[DFT (r2SCAN)] W2ZnO5 (P2_1): average volume per atom = 11 Å³/atom
[DFT (r2SCAN)] InZn3N3 (P6_3/mmc): average volume per atom = 12 Å³/atom
[DFT (r2SCAN)] Sc4O5 (I4/m): average volume per atom = 12 Å³/atom
[DFT (r2SCAN)] LaInGa2O6 (Pbca): average volume per atom = 13 Å³/atom
[DFT (r2SCAN)] NbYF6 (P-1): average volume per atom = 15 Å³/atom
[DFT (r2SCAN)] ZrTl2O3 (P2_1/m), no spin: average volume per atom = 18 Å³/atom
[DFT (r2SCAN)] NiBe3 (Fm-3m): average volume per atom = 8 Å³/atom
[DFT (r2SCAN)] Ag2Zn2O5 (P-4m2): average volume per atom = 14 Å³/atom
[DFT (r2SCAN)] Al4FeMn (P4/mmm): average volume per atom = 13 Å³/atom
[DFT (r2SCAN)] Ni2Co15La2 (R-3m): average volume per atom = 13 Å³/atom
[HSEsol] BaSb2Te4 (Pnma): average volume per atom = 34 Å³/atom
[DFT (r2SCAN)] Ta3YN6 (Ia-3): average volume per atom = 12 Å³/atom
[r2SCAN+rVV10] Sn2ZnHgSb4 (I-4): average volume per atom = 33 Å³/atom
[r2SCAN+rVV10] GeMoSe5 (P-1): average volume per atom = 26 Å³/atom
[r2SCAN+U+rVV10] FeReF7 (Pmmm): average volume per atom = 13 Å³/atom
[r2SCAN+U] ScCoCu2O5 (Pc): average volume per atom = 11 Å³/atom
[DFT (r2SCAN)] V4As3 (Cmcm), no spin: average volume per atom = 15 Å³/atom [experiment: V4As3 (C2/m): volume 15.09 Å³/atom (diffraction)]
[DFT (r2SCAN)] InMg2C (C2/m): average volume per atom = 18 Å³/atom
[DFT (r2SCAN)] TaW2Ge (P4/mmm): average volume per atom = 16 Å³/atom
[DFT (r2SCAN)] CoRhO3 (R3c): average volume per atom = 10 Å³/atom
[r2SCAN+rVV10] Rh8Mn7P (Pm-3m): average volume per atom = 14 Å³/atom
[DFT (r2SCAN)] Nb2MgSi (Cm): average volume per atom = 18 Å³/atom
[DFT (r2SCAN)] Sr6O14 (C2/m): average volume per atom = 14 Å³/atom
[DFT (r2SCAN)] Mn4VB3 (I4/mcm): average volume per atom = 9 Å³/atom